First-principles data

hexagonal Zr3AsSe3 (space group #176)
functional: PBEsol, harmonic
lowest Γ-point optical phonon frequency (PBEsol, negative if imaginary): 74 cm^-1
GGA-PBEsol frequency of the top Gamma-point phonon excluding the LO shift: 263 cm^-1
minimum phonon wavenumber over wave vectors that double the unit cell (DFT-PBEsol, negative when imaginary): 28 cm^-1
largest imaginary phonon frequency from PBEsol (shown as negative, 0 if none): 0 cm^-1
maximum phonon frequency (PBEsol): 270 cm^-1
average phonon frequency (PBEsol): 164 cm^-1

Mg2CdZn3 (space group P63/mmc)
functional: r2SCAN
hyperbolic bandwidth: 0.00 eV
CIELAB chroma: 1
color coordinate L*: 92
a*: 0.00
b*: -1
lowest plasma energy E_p over electric-field directions: 5.36 eV

rhombohedral Li4PdHg2Cd (space group #160)
functional: r2SCAN
compression modulus: 51 GPa

trigonal SrMg2P2 (space group #164)
functional: r2SCAN, averaged at 300 K
⟨m_h*⟩: 0.71 mₑ

orthorhombic BaCaTi2O6 (space group #38)
functional: evGW0
theoretical band-gap energy: 4.5 eV

orthorhombic aluminum vanadate (AlVO4) (space group #74)
functional: r2SCAN
crystal density: 4.12 g cm⁻³
cohesive energy (E_coh): 6.08 eV per atom

CrCoPt2 (space group P4/mmm)
functional: PBE
crystal density: 15.05 g cm⁻³
formation energy with respect to competing phases: 37 meV atom⁻¹
cohesive energy (E_coh): 5.24 eV per atom
D(E_F): 1.04 per eV per atom

KP8 (space group P2/c)
functional: r2SCAN+rVV10
atomic volume: 26 Å³ per atom

TbFe2B2 (space group I4/mmm)
functional: r2SCAN
remark: 4f moments left out; the magnetic order is undecided
largest local moment: 1.69 Bohr magnetons
magnetisation μ_0M: 0.57 T
absolute DOS spin polarization at E_F: 14 %
energy advantage of parallel spin alignment over the best alternative arrangement: 1 meV per magnetic atom

wurtzite magnesium sulfide (space group #186)
functional: r2SCAN
remark: without LO-TO splitting
highest optical phonon frequency at Γ: 340 cm^-1
lab value: MgS (Fm-3m): highest zone-centre phonon = 240 cm⁻¹ (infrared spectroscopy)

hexagonal Zr2S (space group #194)
functional: r2SCAN+rVV10
atomic volume: 20 Å³ per atom

tetragonal La2RhIn8 (space group #123)
functional: r2SCAN
atomic volume: 25 Å³ per atom
lab value: volume = 24.77 Å³/atom (293 K, diffraction)

rhombohedral BiClF2 (space group #160)
functional: optB86b-vdW
magnetic moment: 0.0 μB per atom

BaAu2 (space group P6/mmm)
functional: r2SCAN with spin-orbit coupling
electronic band gap (r2SCAN meta-GGA, SOC included): 0.00 eV
topological E_g (r2SCAN): 0.00 eV

monoclinic K2YScO4 (space group #13)
functional: r2SCAN
magnetic moment: 0.0 μB per atom

cubic Th4Os3 (space group #220)
functional: r2SCAN
crystal density: 14.37 g cm⁻³
formation energy with respect to competing phases: 47 meV atom⁻¹
cohesive energy (E_coh): 7.18 eV per atom
D(E_F): 0.21 per eV per atom

tetragonal Li2SnGeS4 (space group #121)
functional: r2SCAN
m*_DOS,e: 1.82 mₑ
smallest principal value of the conduction-band effective mass tensor: 0.30 mₑ
maximum directional electron effective mass: 0.91 mₑ
energy of the next band above the CBM at the same k-point, relative to the CBM: 0.69 eV
m*_DOS,h: 2.49 mₑ
m_h* along the lightest direction: 0.68 mₑ

tetragonal SrCuGe3 (space group #107)
functional: phonons alone in PBEsol, at 300 K
electron MFP at 300 K: 11.5 nm

hexagonal CaPdP (space group #194), wavelength: 620, thickness: 10
functional: r2SCAN, for the best-conducting or the mean polarisation
lowest plasmon energy (best-conducting or mean polarization): 3.63 eV

orthorhombic BC2N (space group #25)
functional: r2SCAN
atomic volume: 6 Å³ per atom

K2PbGeH6 (space group Pm)
functional: G₀W₀@r2SCAN (with r2SCAN's spin-orbit coupling added)
theoretical direct QP gap (G₀W₀+SOC): 3.97 eV
theoretical direct QP gap minus fundamental QP gap (G_0W_0, SOC included): 0.02 eV

monoclinic Na2Sn2S3 (space group #12)
functional: a calculation of effective masses (r2SCAN on HSE06+D3's structure, without spin-orbit coupling)
⟨m_h*⟩: 0.99 mₑ
m*_DOS,e: 3.83 mₑ
smallest principal value of the conduction-band effective mass tensor: 0.63 mₑ
maximum directional electron effective mass: 2.39 mₑ
energy of the next band above the CBM at the same k-point, relative to the CBM: 1.29 eV
m*_DOS,h: 1.87 mₑ

monoclinic Na3Cu4Se4 (space group #10), wavelength: 633, thickness: 10
functional: PBEsol
lowest plasma energy E_p over electric-field directions: 0.37 eV
photon-energy span of the optically clear window above the lowest-lying plasmon mode: 0.00 eV
spectral reflectance at 633 nm: 24 %
Q_LSP (−ε′/ε″) at 633 nm: 0.00
color coordinate L*: 56
a*: -3

cubic zinc nitrate (Zn(NO3)2) (space group #205)
functional: r2SCAN+rVV10
magnetic moment: 0.0 μB per atom